Crystal; Symmetry; Case; Theory; Volume per atom [Å³/atom]; experiment
La6SiTe7; R3; -; r2SCAN+rVV10; 31.7; -
Zn2InAsTe2; Imm2; -; r2SCAN+rVV10; 28.1; -
BiGe7O15F; P1; no spin; HSE06; 17.3; -
CsBe5Hf6AsTe6; P-62m; -; r2SCAN+rVV10; 25.8; -
nickel vanadium technetium oxide NiVTcO7; P2_13; -; r2SCAN+U+rVV10; 15.4; -
thallium bismuth sulfide TlBiS2; R-3m; -; r2SCAN+rVV10; 26.8; volume = 26.59 Å³/atom (295 K, diffraction)
Ba4Sr4CaCd3Mo4O24; P-1; -; r²SCAN; 14.1; -
Na-Y-Au compound NaY2Au4; I4/mmm; -; r²SCAN; 22.2; -
Y5Ni2Sb; I4/mcm; -; r²SCAN; 24.5; -
scandium nitride Sc13N15; P4/mmm; -; r²SCAN; 11.8; -
perovskite YScO3; -; -; HSE06; 12.2; -
Sc3MgN; Pm-3m; -; r2SCAN+rVV10; 18.3; -
KCoP2O7; P2_1/c; -; r2SCAN+U; 13.0; -
Ag4PbMg7Ga4Se16; P-4; -; HSEsol; 25.7; -
Ba20Ca20Mg18Al3P39; Cm; -; LAK; 26.8; -
La2Zn2SbAsO2; P2/m; -; HSE06; 20.8; -